Within PBEsol on HSE06 bands + spin-orbit coupling, rhombohedral tetraaluminium tricarbide in R3̄m, #166 is found to have an isotropically averaged electron mobility μ_e at 300 K of 267.6 cm² V⁻¹ s⁻¹, a 300 K electron mobility parallel to the basal plane of 335.0 cm² V⁻¹ s⁻¹, an electron mobility (∥ c, 300 K) of 132.9 cm² V⁻¹ s⁻¹, a mean μ_e in the strained plane at 300 K of 233.9 cm² V⁻¹ s⁻¹, an electron mobility μ_e normal to the strain plane at 300 K of 335.0 cm² V⁻¹ s⁻¹ and a hole mobility μ_h at 300 K (averaged over directions) of 23.82 cm² V⁻¹ s⁻¹. Within PBEsol on HSE06 bands + spin-orbit coupling, ordered Ga₀.₅Al₀.₅N in R3m, #160 (at p = 4 GPa) is found to have an isotropically averaged electron mobility μ_e at 300 K of 1320 cm² V⁻¹ s⁻¹, a 300 K electron mobility parallel to the basal plane of 1305 cm² V⁻¹ s⁻¹, an electron mobility (∥ c, 300 K) of 1351 cm² V⁻¹ s⁻¹, a hole mobility μ_h at 300 K (averaged over directions) of 66.58 cm² V⁻¹ s⁻¹, an in-plane (ab) hole mobility at 300 K of 91.18 cm² V⁻¹ s⁻¹ and a mobility of holes in the c direction at 300 K of 17.37 cm² V⁻¹ s⁻¹. Measurements on Ga0.5Al0.5N (alloy, P63mc) find an electron mobility of 74 cm²/(V s) (film, 4.4e+18 carriers per cm³, n-type, Si-In co-doped) and an electron mobility of 33.6 cm²/(V s) (film, doped, 1.4e+18 carriers per cm³, 295 K, Hall mobility, van der Pauw Hall effect). Measurements on Ga0.5Al0.5N (alloy, wurtzite, P63mc) find a hole mobility of 2.7 cm²/(V s) (film, 2.2e+17 carriers per cm³, p-type, Mg-doped, on AlN/sapphire template). WZ aluminium arsenide (under uniaxial strain of -2.4% in the [0001] direction) was studied in PBEsol on HSE06 bands + spin-orbit coupling, where its isotropically averaged electron mobility μ_e at 300 K equals 316.0 cm² V⁻¹ s⁻¹, its longitudinal electron mobility (parallel to stress, 300 K) equals 119.1 cm² V⁻¹ s⁻¹, its average μ_e perpendicular to the stress direction at T = 300 K equals 414.5 cm² V⁻¹ s⁻¹ and its hole mobility μ_h at 300 K (averaged over directions) equals 262.5 cm² V⁻¹ s⁻¹. Measurements on unstrained AlAs (F-43m) find an electron mobility of 294 cm²/(V s) (295 K, Hall mobility). Measurements on unstrained AlAs (zincblende, F-43m) find a hole mobility of 105 cm²/(V s). Within PBEsol on HSE06 bands + spin-orbit coupling, LiTaN₂ (lithium tantalum nitride) in I4̄2d, #122 is found to have an isotropically averaged electron mobility μ_e at 300 K of 394.7 cm² V⁻¹ s⁻¹, a 300 K electron mobility parallel to the basal plane of 355.7 cm² V⁻¹ s⁻¹, an electron mobility (∥ c, 300 K) of 472.8 cm² V⁻¹ s⁻¹, a hole mobility μ_h at 300 K (averaged over directions) of 23.63 cm² V⁻¹ s⁻¹, an in-plane (ab) hole mobility at 300 K of 21.17 cm² V⁻¹ s⁻¹ and a mobility of holes in the c direction at 300 K of 28.54 cm² V⁻¹ s⁻¹. h-BN in P63/mmc (+1.2% uniaxial strain along [1-100]) was studied in PBEsol on HSE06 bands + spin-orbit coupling, where its isotropically averaged electron mobility μ_e at 300 K equals 50.41 cm² V⁻¹ s⁻¹, its longitudinal electron mobility (parallel to stress, 300 K) equals 112.8 cm² V⁻¹ s⁻¹, its average μ_e perpendicular to the stress direction at T = 300 K equals 19.21 cm² V⁻¹ s⁻¹, its hole mobility μ_h at 300 K (averaged over directions) equals 90.61 cm² V⁻¹ s⁻¹, its 300 K mobility of holes in the loading direction equals 105.3 cm² V⁻¹ s⁻¹ and its mean hole mobility transverse to the applied stress at 300 K equals 83.26 cm² V⁻¹ s⁻¹. Experiment gives unstrained BN (hexagonal (h-BN), P63/mmc) a hole mobility of 20 cm²/(V s). Experiment gives unstrained BN (hexagonal, P63/mmc) an electron mobility of 50 cm²/(V s). Within PBEsol on HSE06 bands + spin-orbit coupling, BeGeN₂ in I4̄2d, #122 (+2.4% (001) biaxial strain) is found to have an isotropically averaged electron mobility μ_e at 300 K of 683.1 cm² V⁻¹ s⁻¹, a mean μ_e in the strained plane at 300 K of 829.9 cm² V⁻¹ s⁻¹, an electron mobility μ_e normal to the strain plane at 300 K of 389.5 cm² V⁻¹ s⁻¹, a hole mobility μ_h at 300 K (averaged over directions) of 153.5 cm² V⁻¹ s⁻¹, a mean in-plane hole mobility at 300 K (plane of strain) of 134.0 cm² V⁻¹ s⁻¹ and a μ_h,⊥ (⊥ to strained plane, T = 300 K) of 192.5 cm² V⁻¹ s⁻¹. AlBP₂ in R3m, #160 ([11̄00]–[0001] shear strain: +2.4%) was studied in PBEsol on HSE06 bands + spin-orbit coupling (remark: doubtful), where its isotropically averaged electron mobility μ_e at 300 K equals 686.4 cm² V⁻¹ s⁻¹ and its hole mobility μ_h at 300 K (averaged over directions) equals 317.8 cm² V⁻¹ s⁻¹. Within PBEsol on HSE06 bands + spin-orbit coupling, KInO₂ (potassium indium oxide) in R3m, #160 is found to have an isotropically averaged electron mobility μ_e at 300 K of 148.3 cm² V⁻¹ s⁻¹, a 300 K electron mobility parallel to the basal plane of 164.3 cm² V⁻¹ s⁻¹ and an electron mobility (∥ c, 300 K) of 116.5 cm² V⁻¹ s⁻¹. Within PBEsol on HSE06 bands + spin-orbit coupling, intermetallic TiRuAl₂ in F4̄3m, #216 (+1.2% (001) biaxial strain) is found to have an isotropically averaged electron mobility μ_e at 300 K of 165.9 cm² V⁻¹ s⁻¹, a mean μ_e in the strained plane at 300 K of 178.5 cm² V⁻¹ s⁻¹ and an electron mobility μ_e normal to the strain plane at 300 K of 140.8 cm² V⁻¹ s⁻¹. ordered Sc₀.₇₅In₀.₂₅N in Pm3̄m, #221 (under uniaxial strain of -2% in the [111] direction) was studied in PBEsol on HSE06 bands + spin-orbit coupling, where its isotropically averaged electron mobility μ_e at 300 K equals 352.0 cm² V⁻¹ s⁻¹, its longitudinal electron mobility (parallel to stress, 300 K) equals 357.4 cm² V⁻¹ s⁻¹, its average μ_e perpendicular to the stress direction at T = 300 K equals 349.2 cm² V⁻¹ s⁻¹, its hole mobility μ_h at 300 K (averaged over directions) equals 228.4 cm² V⁻¹ s⁻¹, its 300 K mobility of holes in the loading direction equals 221.3 cm² V⁻¹ s⁻¹ and its mean hole mobility transverse to the applied stress at 300 K equals 232.0 cm² V⁻¹ s⁻¹. Within PBEsol on HSE06 bands + spin-orbit coupling, gallium monosulfide in R3̄m, #166 (remark: doubtful) is found to have an isotropically averaged electron mobility μ_e at 300 K of 76.79 cm² V⁻¹ s⁻¹, a 300 K electron mobility parallel to the basal plane of 67.89 cm² V⁻¹ s⁻¹, an electron mobility (∥ c, 300 K) of 94.59 cm² V⁻¹ s⁻¹, a longitudinal electron mobility (parallel to stress, 300 K) of 67.89 cm² V⁻¹ s⁻¹, an average μ_e perpendicular to the stress direction at T = 300 K of 81.24 cm² V⁻¹ s⁻¹ and a hole mobility μ_h at 300 K (averaged over directions) of 67.76 cm² V⁻¹ s⁻¹. In the lab, GaS (P63/mmc) shows an electron mobility of 25 cm²/(V s) (single crystal, 298 K, Hall mobility, n-type, under illumination, photo-Hall effect), an electron mobility of 12 cm²/(V s) (Hall mobility) and a hole mobility of 80 cm²/(V s) (295 K). Within PBEsol on HSE06 bands + spin-orbit coupling, InAl3P4 in I-42m is found to have an isotropically averaged electron mobility μ_e at 300 K of 297.4 cm² V⁻¹ s⁻¹, a 300 K electron mobility parallel to the basal plane of 261.4 cm² V⁻¹ s⁻¹, an electron mobility (∥ c, 300 K) of 369.3 cm² V⁻¹ s⁻¹, a hole mobility μ_h at 300 K (averaged over directions) of 121.1 cm² V⁻¹ s⁻¹, an in-plane (ab) hole mobility at 300 K of 126.2 cm² V⁻¹ s⁻¹ and a mobility of holes in the c direction at 300 K of 111.0 cm² V⁻¹ s⁻¹. Within PBEsol on HSE06 bands + spin-orbit coupling, CaMgSe2 in P4/mmm (-1% biaxial strain in the (100) plane) is found to have an isotropically averaged electron mobility μ_e at 300 K of 91.16 cm² V⁻¹ s⁻¹, a mean μ_e in the strained plane at 300 K of 94.80 cm² V⁻¹ s⁻¹ and an electron mobility μ_e normal to the strain plane at 300 K of 83.88 cm² V⁻¹ s⁻¹. GaAlNP in Pmc2₁, #26 (at p = 6 GPa) was studied in PBEsol on HSE06 bands + spin-orbit coupling, where its isotropically averaged electron mobility μ_e at 300 K equals 731.2 cm² V⁻¹ s⁻¹ and its hole mobility μ_h at 300 K (averaged over directions) equals 105.7 cm² V⁻¹ s⁻¹. Within PBEsol on HSE06 bands + spin-orbit coupling, LiTiRhSi (lithium titanium rhodium silicide) in F4̄3m, #216 is found to have an isotropically averaged electron mobility μ_e at 300 K of 114.8 cm² V⁻¹ s⁻¹ and a hole mobility μ_h at 300 K (averaged over directions) of 23.19 cm² V⁻¹ s⁻¹. MgZn2O3 in I-4m2 was studied in PBEsol on HSE06 bands + spin-orbit coupling (remark: doubtful), where its isotropically averaged electron mobility μ_e at 300 K equals 243.9 cm² V⁻¹ s⁻¹, its 300 K electron mobility parallel to the basal plane equals 245.5 cm² V⁻¹ s⁻¹, its electron mobility (∥ c, 300 K) equals 240.8 cm² V⁻¹ s⁻¹, its mean μ_e in the strained plane at 300 K equals 245.5 cm² V⁻¹ s⁻¹ and its electron mobility μ_e normal to the strain plane at 300 K equals 240.8 cm² V⁻¹ s⁻¹.